compound	symmetry	system	experiment	theory	remark	result
molybdenum diselenide	-	2D slab, under an in-plane biaxial strain of +0.75%	-	LDA	-	harmonic mean of the directional hole effective masses 0.597 m_e
Cd4Se2STe	Pmm2	+3% uniaxial strain along [100]	-	r2SCAN+D3(BJ)	-	harmonic mean of the directional hole effective masses 0.267 m_e
selenium	P3_121	-	volume 26.10 Å³/atom (diffraction)	PBE+D3	-	volume 25.4 Å³/atom
ZrMoSe3Te	P3m1	-	-	r2SCAN+rVV10	-	E_form -0.84 eV atom⁻¹
Ge3Si	P-4m2	applied [100]–[001] shear of +1.5%	-	TPSS	-	computed VBM–CBM gap 0.18 eV
Ca2ScTaO6	Amm2	-	-	PBE	-	computed minimum vertical band gap 2.796 eV
Li2TaSbO6	P4/m	-	-	PBEsol	-	computed minimum vertical band gap 2.320 eV
magnesium titanate	P4mm	-	MgTiO3 (R-3): highest zone-centre phonon 714 cm⁻¹ (powder, 293 K, Raman spectroscopy)	LDA	without LO-TO splitting	highest-frequency Γ mode without LO–TO splitting 802 cm^-1
CrTaSe4	-	2D slab	-	HSEsol	-	largest atomic spin magnetic moment 2.967 Bohr magnetons
orthorhombic Ni3Sb	-	+2% [001] uniaxial strain	-	PBE	doubtful	longest center-to-vertex distance in the Ni coordination polyhedron 2.727 Å
PtSi	F-43m	-	PtSi (Pnma): formation enthalpy -120 kJ/mol (298.15 K)	SevenNet-0 (machine-learned potential)	-	E_form -0.31 eV atom⁻¹
SrCaTi2O6	I-42m	+0.8% biaxial strain in the (001) plane	-	MACE-MPA-0 (machine-learned potential)	-	volume 12.0 Å³/atom